{"formula": "ordered In0.25Al0.75Se", "sg": "P63mc", "case": "at 1.5 GPa", "xc": "DD-r²SCANH", "theoretical band gap [eV]": 1.96}
{"formula": "ordered Mg0.5Zn0.5Te", "sg": "Pmc21", "case": "+2.4% biaxial strain in the (100) plane", "xc": "r²SCANh", "theoretical band gap [eV]": 2.47}
{"formula": "ZrAu", "sg": "Pmma", "xc": "DFT (r2SCAN)", "theoretical band gap [eV]": 0.00}
{"formula": "BaMgZn2", "sg": "Fm-3m", "xc": "DFT (PBEsol)", "theoretical band gap [eV]": 0.00}
{"formula": "SrCu2GeSi", "sg": "I4mm", "xc": "MS-PBEl", "theoretical band gap [eV]": 0.00}
{"formula": "ordered TiS0.5SeTe0.5", "sg": "P3m1", "xc": "r²SCAN+D3(BJ)", "theoretical band gap [eV]": 0.00}
{"formula": "KRbCdFCl3", "sg": "Imm2", "xc": "hybrid DFT (HSE06)", "theoretical band gap [eV]": 4.94}
{"formula": "CdPb2S3", "sg": "Immm", "case": "-1.6% biaxial strain in the (001) plane", "xc": "hybrid DFT (HSE06)", "theoretical band gap [eV]": 0.99}
{"formula": "KLi2VO4", "sg": "I-42m", "xc": "LMBJ", "theoretical band gap [eV]": 4.95}
{"formula": "K2OsO2Cl4", "sg": "I4/mmm", "xc": "hybrid DFT (HSE06)", "theoretical band gap [eV]": 3.46}
{"formula": "eta-Mn3N2", "sg": "I4/mmm", "case": "-1.5% biaxial strain in the (001) plane", "xc": "TM", "theoretical band gap [eV]": 0.00}
{"formula": "ordered FrBa0.5Sr0.5F3", "sg": "Fm-3m", "case": "+1% biaxial strain in the (111) plane", "xc": "HISS", "theoretical band gap [eV]": 8.37}
{"formula": "Li4BaAs2", "sg": "R-3m", "xc": "RS-DDH", "theoretical band gap [eV]": 1.22}
{"formula": "CsKZrF6", "sg": "P312", "case": "-1.5% biaxial strain in the (10-10) plane", "xc": "hybrid DFT (HSE06)", "theoretical band gap [eV]": 8.90}
{"formula": "CuO", "sg": "F-43m", "case": "+1.2% uniaxial strain along [110]", "xc": "hybrid DFT (HSE06)", "theoretical band gap [eV]": 0.00}
{"formula": "SrBaSi", "sg": "P42/mmc", "xc": "hybrid DFT (HSE06)", "theoretical band gap [eV]": 0.24}
{"formula": "c-BAs", "case": "-1% uniaxial strain along [001]", "xc": "hybrid DFT (HSE06)", "theoretical band gap [eV]": 1.66, "experiment": "unstrained BAs (zincblende, F-43m): band gap 1.83 eV (single crystal, UV-Vis transmission)"}
{"formula": "YAgTe2", "sg": "P-421m", "xc": "DFT (PBEsol)", "theoretical band gap [eV]": 0.81}
{"formula": "TiNi4", "sg": "I4/m", "xc": "r²SCAN-L", "theoretical band gap [eV]": 0.00}
{"formula": "W2HfSi2C5", "sg": "P3m1", "xc": "DFT (PBEsol)", "theoretical band gap [eV]": 0.00}
{"formula": "NaScBi2O6", "sg": "R3", "case": "-1.5% biaxial strain in the (0001) plane", "xc": "SCAN0", "theoretical band gap [eV]": 2.74}
{"formula": "ZrAuAl", "sg": "F-43m", "xc": "DFT (r2SCAN)", "theoretical band gap [eV]": 0.74}
{"formula": "Ba2SrIn4O9", "sg": "R32", "xc": "PBEsol+D3", "theoretical band gap [eV]": 1.59}
{"formula": "Cs2Li3H5", "sg": "C2/m", "xc": "DD-r²SCANH", "theoretical band gap [eV]": 5.12}